Calculated properties

## rutile-type ZrO2
PBE results
calculated minimum direct band gap: 3.602 eV
experiment: ZrO2 (monoclinic, P21/c): smallest direct gap = 5.3 eV (electron energy loss spectroscopy)

## Ba2LaNbO6 in Fm-3m
r²SCAN results
remark: doubtful: it includes the strain energy of another functional's geometry
ΔH_f: -3.24 eV/atom